{"formula": "TiS2", "sg": "P-3m1", "xc": "LDA", "computed band gap [eV]": 0.00, "expt.": "band gap 0.3 eV (give or take 0.1, an indirect gap, at an unstated temperature, by angle-resolved photoemission, on a nearly stoichiometric sample)"}